Calculated properties

L10 AgSbTe2 / r²SCAN, intrinsic part, bands filled at 300 K / SHC for spin along the spin-current direction (r2SCAN): 211 ħ/e S/cm / intrinsic spin Hall conductivity calculated with r²SCAN: 311 ħ/e S/cm
ZrNb2C3 (Immm) / r2SCAN / lowest principal value of ρe-ph at room temperature from the r2SCAN functional: 22.19 uOhm cm
Ta4W (I4/m) / PBEsol / bulk modulus B0: 225 GPa
D019 Ti3Ga(0001) slab / PBEsol / surface energy γ: 2.14 J m⁻²
Y3InN2 (P63/mmc) / r2SCAN / density: 5.98 g cm⁻³ / signed distance to the hull of all other phases (positive above): 49 meV/atom / E_coh: 5.53 eV per atom / N(EF): 0.32 per eV per atom
Ag4(SeO4)Te (P213) / r2SCAN / E_f: -0.44 eV per atom
Sc2TcSi2 (P4/mbm) / isotropic Eliashberg theory in r²SCAN / superconducting critical temperature Tc (isotropic Migdal–Eliashberg, r2SCAN, with any spin–orbit coupling correction): 1.0 K
BaZn2Ge2 (I4/mmm) / r2SCAN / smallest zone-centre mode Grüneisen parameter γi (ω > 50 cm⁻¹): 1.22 / mode Grüneisen parameter of the highest-frequency zone-center phonon: 1.95 / dω/dP of the highest-frequency Γ-point mode: 6.80 cm⁻¹ per GPa / highest Γ-point phonon frequency without LO–TO splitting: 208 cm^-1 / pressure coefficient of the highest-frequency Raman mode: 6.80 cm⁻¹ per GPa / bulk modulus under hydrostatic pressure: 60 GPa
zircon-type ZrSiO4 / HSE06 / calculated Eg^dir: 6.79 eV / calculated Eg (with SOC): 6.49 eV [experiment: band gap 6.5 eV (body-centred tetragonal, approximate)]
Na4Sc3InSi8O24 (P2) / HSE06 / calculated bandgap energy: 6.65 eV
VZn2 (Cmmm) / r²SCAN+rVV10 / volume: 13.8 Å³ per atom
BaSr3O4 (Pm-3m) / HSE06 / calculated bandgap energy: 3.93 eV
TaMnPd6 (P4/mmm) / r2SCAN / bulk modulus B0: 181 GPa
Pd5InSe (P4/mmm) / r²SCAN+rVV10 / shear modulus μ: 43 GPa / elastic modulus: 118 GPa
RbGdW2O8 (C2/c) / Meep, on r²SCAN+U with the gap of HSE06 / wire-grid extinction ratio (ER) at λ = 248 nm: 0.6 dB / wire-grid polarizer transmittance at 248 nm: 99 %
LiBi (Fm-3m) / r²SCAN+rVV10 / magnetization M: 0.00 μ_B/atom
CoSb2O6 (P-31m) / Boltzmann equation in r²SCAN+U / proportion of κ_lat due to intermode phonon tunnelling at room temperature (Boltzmann transport, r²SCAN+U): 1.74 % / mean relative phonon linewidth at room temperature (BTE, r2SCAN+U): 1.04 %
Li4Zn(AsO4)2 (P21/c) / r²SCAN+U / bulk modulus B0: 57 GPa
YAl3Ge3 (P63/mmc) / r2SCAN / magnetization M: 0.00 μ_B/atom
Fe8Co(001) slab (I4/mmm) / r2SCAN / work function: 3.75 eV
chalcopyrite CdSiAs2 (I-42d), temperature: 300 / Boltzmann equation in PBEsol / average lattice thermal conductivity at room temperature from the Boltzmann transport equation (PBEsol): 6.42 W/mK / lattice thermal conductivity along the least conductive direction at room temperature (BTE, PBEsol): 5.89 W/mK / max/min anisotropy ratio of κ_lat at room temperature from Boltzmann transport calculations using the PBEsol functional: 1.14 / PBEsol-BTE average phonon linewidth normalized by frequency at room temperature: 1.16 % / interband tunnelling share of κ_lat at room temperature (Boltzmann equation, PBEsol functional): 1.73 %
HgTe(100) slab (F-43m) / r2SCAN / surface energy γ: 0.14 J m⁻²
antifluorite Mg2Si / QSGW / calculated bandgap energy: 0.87 eV [experiment: band gap 0.77 eV (cubic)]
MnTi2O6 (C2/m) / r²SCAN+U / phonon mean free path at 50% cumulative lattice thermal conductivity at room temperature (BTE, r2SCAN+U): 28.5 nm / relative weight of four-phonon processes in the scattering of heat-conducting phonons at room temperature (r2SCAN+U Boltzmann transport): 4.4 %
CaGe6N8 (Imm2), (110) surface / r2SCAN / surface energy γ: 1.36 J m⁻²
Ca4ZnO5 (I4/m) / r2SCAN / density: 3.92 g cm⁻³ / signed distance to the hull of all other phases (positive above): 65 meV/atom / E_coh: 5.24 eV per atom
stannite-type Cu2HgGeS4 / strained cells' stresses (r²SCAN) / longitudinal modulus M passed to AMSET: 115 GPa
ZrNb3C4 (R-3m) / r²SCAN, for the best-conducting or the mean polarisation (remark: above a zero of ε1 at 2.03 eV that is too damped to count) / energy ħω_pl of the lowest plasma resonance (highest-conductivity or mean polarisation): 17.90 eV
Sr2Zn2As3 (C2/m) / HSE06 / volume: 24.2 Å³ per atom [experiment: volume 23.86 Å³/atom (173 K, diffraction)]
Sc3Te4 (R3m) / vdW-DF3-opt2 / volume: 28.1 Å³ per atom
M-type HoTaO4 / r2SCAN / density: 9.39 g cm⁻³ / signed distance to the hull of all other phases (positive above): -66 meV/atom
Fe3Co4Al (P4/mmm) / r2SCAN / fraction of the positive contribution to thermal expansion canceled by modes with negative Grüneisen parameters at room temperature (r2SCAN): 0.00 % / mean linear thermal expansion coefficient at room temperature within the full quasi-harmonic approximation (r2SCAN): 8.8 ppm/K